| crystal | symmetry | case | theory | remark | result | experiment |
|---|---|---|---|---|---|---|
| CdI2-type TiCl2 | P-3m1 | - | SCAN | - | volume 22.9 Å³ per atom | - |
| intermetallic Pd2Al | Pnma | - | r²SCANh | - | energy of formation -0.90 eV per atom | - |
| IrAs3 (iridium arsenide) | Im-3 | - | r²SCANh | - | elastic constant C33 299 GPa; elastic constant C44 97.4 GPa; elastic constant C66 97.4 GPa | - |
| epsilon-FeSi | P213 | - | AM05 | - | lattice constant a 4.396 Å | a = 4.48 Å (fersilicite) |
| L12 Cu3Au | - | - | RPBE | - | longitudinal speed of sound 3.94 km/s; transverse speed of sound 1.88 km/s; Debye temperature 259 K | Debye temperature 284 K |
| Ba2CoWO6 (barium cobalt tungsten oxide) | Fm-3m | - | PBE0 | - | energy of formation -2.54 eV per atom | - |
| wulfenite (PbMoO4) | I41/a | - | B3LYP | - | lattice constant a 5.528 Å; lattice constant c 12.332 Å | a = 5.435, c = 12.11 Å (wulfenite) |
| TmNi2B2C | I4/mmm | - | optB88-vdW | 4f moments left out | net moment 0.00 μB per atom | - |
| Zr2SnC MAX phase | - | - | B3LYP | - | elastic constant C33 226 GPa; elastic constant C44 83.7 GPa; elastic constant C66 73.6 GPa | - |
| BaTiSi3O9 | P-6c2 | - | rev-vdW-DF2 | - | calculated least direct gap 3.25 eV | - |
| sigma-phase Ta2Al | - | - | r2SCAN meta-GGA | - | lattice constant a 9.893 Å; lattice constant c 5.187 Å | a = 9.828, c = 5.232 Å (Nb2Al type) |
| intermetallic HfPtSn | F-43m | - | DFT-LDA | - | energy of formation -1.01 eV per atom | - |
| rocksalt RbBr | - | - | HSE06+D3 | - | Debye temperature 142 K | Debye temperature 135 K (calorimetric) |
| cubic diamond (C) | - | - | PBE+D3 | - | lattice constant a 3.557 Å | a = 3.567 Å (diamond, natural diamond) |
| AuSe (gold selenide) | C2/m | - | OFR2 | - | volume 23.5 Å³ per atom | volume 23.02 Å³/atom (diffraction) |
| rhombohedral LaAlO3 | - | - | revTPSS | - | bulk modulus 195 GPa | bulk modulus 190 GPa |
| Dy4GaSbS9 | Aea2 | - | DFT (PBE) | 4f levels left out | calculated least direct gap 2.27 eV | band gap 2.58 eV (orthorhombic) |
| ZnSO4·7H2O | P212121 | - | PBE0 | - | volume 9.1 Å³ per atom | - |
| Zr2InC MAX phase | P63/mmc | - | RPBE | - | lattice constant a 3.387 Å; lattice constant c 15.227 Å | a = 3.34, c = 14.91 Å (MAX phase) |
| PbB4O7 | Pmn21 | - | r²SCAN+rVV10 | - | lattice constant a 10.815 Å; lattice constant b 4.445 Å; lattice constant c 4.235 Å | a = 10.86, b = 4.463, c = 4.251 Å (293 K, diffraction, on the paper's own axes) |
| alpha-Dy2S3 | - | on the r2SCAN structure | G0W0@HSE06 | 4f levels left out | calculated band gap 2.07 eV | band gap 1.77 eV (orthorhombic) |
| C15 LuFe2 | Fd-3m | - | DFT (PBEsol) | - | volume 14.3 Å³ per atom | - |
| monoclinic KYbW2O8 | - | - | DFT (PBEsol) | - | calculated band gap 0.00 eV | - |
| Mo2BC | Cmcm | - | rev-vdW-DF2 | - | elastic constant C33 568 GPa; elastic constant C44 171 GPa; elastic constant C66 178 GPa | - |